Simulation summary

Ta3NbO10 (P1), +1.5% uniaxial strain along [100]
functional: r2SCAN
lattice constant a: 4.950 Å
lattice constant b: 5.517 Å
lattice constant c: 6.857 Å
density: 7.786 g/cm³
mean distance to the nearest neighbour: 1.888 Å
shortest distance from O to its first shell of neighbours: 1.808 Å

Mn2AlB2 MAB phase (Cmmm), spins up-up-down
functional: PBEsol
lattice constant a: 2.870 Å
lattice constant b: 10.99 Å
lattice constant c: 2.796 Å
density: 5.966 g/cm³
mean distance to the nearest neighbour: 1.991 Å
experimental value: Mn2AlB2 (Cmmm): a = 2.923, b = 11.07, c = 2.899 Å (powder X-ray diffraction, on the paper's own axes)

orthorhombic Bi<sub>2</sub>La (Cmcm, #63)
functional: PBEsol
lattice constant a: 4.654 Å
lattice constant b: 17.14 Å
lattice constant c: 4.631 Å
density: 10.01 g/cm³
mean distance to the nearest neighbour: 3.313 Å
shortest distance from Bi to another atom: 3.283 Å

rhombohedral ordered AlP<sub>0.2</sub>Sb<sub>0.8</sub> (R3m, #160), +1.5% biaxial strain in the (0001) plane
functional: HSE06
lattice constant a: 4.328 Å
lattice constant c: 51.93 Å
density: 3.861 g/cm³
mean distance to the nearest neighbour: 2.594 Å
shortest distance from Al to its first shell of neighbours: 2.375 Å
longest distance from Al to its first shell of neighbours: 2.668 Å

hexagonal Co<sub>3</sub>Cr (P6<sub>3</sub>/mmc, #194)
functional: PBEsol
lattice constant a: 4.885 Å
lattice constant c: 3.894 Å
density: 9.444 g/cm³
mean distance to the nearest neighbour: 2.402 Å

H₂TeNF₅ (P2₁)
functional: rev-vdW-DF2
lattice constant a: 5.150 Å
lattice constant b: 8.873 Å
lattice constant c: 5.183 Å
density: 3.613 g/cm³
mean distance to the nearest neighbour: 1.604 Å
β of the conventional cell: 112.2 °
experimental value: a = 5.163, b = 9.083, c = 5.262 Å (single crystal, 160 K, single-crystal X-ray diffraction, on the paper's own axes)

B8P6SbAs (Amm2), -1.2% uniaxial strain along [001]
functional: HSE06
lattice constant a: 6.574 Å
lattice constant b: 6.574 Å
lattice constant c: 9.152 Å
density: 3.938 g/cm³
mean distance to the nearest neighbour: 1.968 Å
shortest distance from Sb to its first shell of neighbours: 2.176 Å

rhombohedral ordered Mo<sub>0.5</sub>W<sub>0.5</sub>Ir<sub>3</sub>Ge<sub>4</sub> (R3, #146), at 16 GPa
functional: r2SCAN
lattice constant a: 6.821 Å
lattice constant c: 16.75 Å
density: 14.87 g/cm³
mean distance to the nearest neighbour: 2.469 Å
shortest distance from Ir to its first shell of neighbours: 2.467 Å
longest distance from Ir to its first shell of neighbours: 2.500 Å